Calculated properties

Formula; Space group; Case; Functional; Remark; Result; experiment
chalcopyrite MgSiN2; I-42d; +2.25% biaxial strain in the (001) plane; PBE; -; "E_strain 5.391 meV/atom; direction-averaged in-plane stress σ_ip (positive for tension) 3.548 GPa"; -
AgInO; No. 123; -; PBE; -; "D(E) averaged from about 0.2 eV below to about 0.2 eV above E_F 0.218 states/eV per atom; average band velocity magnitude at E_F 5.701 10⁵ m/s; elastic constant C11 78.50 GPa; elastic constant C12 62.54 GPa; elastic constant C13 42.91 GPa; elastic constant C33 185.2 GPa"; -
Ba2ScGaO4F2; I4/mmm; -0.5% biaxial strain in the (110) plane; LDA; -; "unit-cell parameter a 5.633 angstrom; unit cell dimension c 8.177 angstrom; volumetric mass density 6.288 g cm⁻³; average nearest-neighbor distance ⟨d_NN⟩ 2.143 angstrom; minimum distance from F to its nearest neighbors 2.042 angstrom; first-shell F bond distance (max.) 2.047 angstrom"; -
CoNi3Ge2Si2; Pm; +1.2% biaxial strain in the (001) plane; PBEsol; -; mean atomic volume 12 A^3/atom; -
P; -; two-dimensional crystal; LDA; -; computed bandgap energy 1.9 eV; -
diamond-cubic Ge; Fd-3m; -; PBE; -; "G_Hill 43.80 GPa; Young's modulus (Voigt–Reuss–Hill average) 105.9 GPa; elastic constant C11 104.5 GPa; elastic constant C12 38.65 GPa; elastic constant C44 53.01 GPa; VRH Poisson's ratio 0.209"; shear modulus 52 GPa (300 K, sqrt(C44(C11-C12)/2) from single-crystal constants), Young's modulus 138 GPa, C11 128.9 GPa (single crystal, 300 K), C12 48 GPa (single crystal, 300 K), C44 67 GPa (cubic, single crystal, 298 K, adiabatic), Poisson's ratio 0.279
Li2PBiO6; No. 146; -; B3LYP; -; computed minimum direct band gap 3.309 eV; -
PtNi7Ge2Si6; Pm; +2.4% biaxial strain in the (010) plane; RPBE; -; computed bandgap energy 0.0 eV; -
chalcopyrite ZnSiAs2; -; -1% (100) biaxial strain; PBEsol; -; CBM effective mass 0.34 mₑ; -
delafossite CuAlO2; R-3m; +0.8% biaxial strain in the (0001) plane; PET-OMat-S (machine-learned potential); -; mean atomic volume 10 A^3/atom; unstrained CuAlO2 (R-3m): volume 10.04 Å³/atom (diffraction)
Fe4TiCa; No. 216; at the lattice parameters of CaZrFe4; rev-vdW-DF2; doubtful; "D(E) averaged from about 0.2 eV below to about 0.2 eV above E_F 0.770 states/eV per atom; spin polarization near the Fermi level 19.49 %; maximum local spin moment 1.794 μB"; -
MgNaSb; No. 129; -; LDA; -; bulk modulus B 31 GPa; -
Al2Zn; No. 139; pressurized to 4 GPa; PBEsol; -; "unit-cell parameter a 2.758 angstrom; unit cell dimension c 11.77 angstrom; volumetric mass density 4.427 g cm⁻³; average nearest-neighbor distance ⟨d_NN⟩ 2.732 angstrom; mean bond length between the Zn site and its 12 nearest neighbours 2.741 angstrom"; -
Cr2NaK3O8; No. 164; -; r2SCAN; -; CBM effective mass 5.25 mₑ; -
CrB4; No. 71; -; PET-OMat-S (machine-learned potential); -; mean atomic volume 7 A^3/atom; volume 7.48 Å³/atom (293 K, diffraction)
CuRb2SbCl6; No. 164; pressurized to 6 GPa; MACE-MPA-0 (machine-learned potential); -; mean atomic volume 24 A^3/atom; -
NbHfNO3; No. 4; -; PBEsol; -; ε_s 23; -
Ca2InCrO5; Ima2; -; PBE+U; -; "unit-cell parameter a 15.06 angstrom; cell length b 5.842 angstrom; unit cell dimension c 5.915 angstrom"; -
ZrHfSiGe; Pmm2; -; PET-OMat-S (machine-learned potential); -; mean atomic volume 19 A^3/atom; -
CoMgO2; No. 31; -; rigid-ion Morse (force field); -; bulk modulus B 117 GPa; -
Ga4N3P; No. 156; -; PBE+D3; -; D(E) averaged from about 0.2 eV below to about 0.2 eV above E_F 0.063 states/eV per atom; -
NiCo5Ta2Ti2; No. 123; -; SevenNet-0 (machine-learned potential); -; "elastic constant C11 186.9 GPa; elastic constant C12 187.7 GPa; elastic constant C13 174.4 GPa; elastic constant C33 214.4 GPa; elastic constant C44 50.67 GPa"; -
GaBNAs; Pmn21; -; r2SCAN; -; mean atomic volume 13 A^3/atom; -
SnSSe; No. 11; -1.6% (100) biaxial strain; MACE-MPA-0+D3(BJ) (machine-learned potential); -; "E_strain 5.834 meV/atom; direction-averaged in-plane stress σ_ip (positive for tension) -2.553 GPa"; -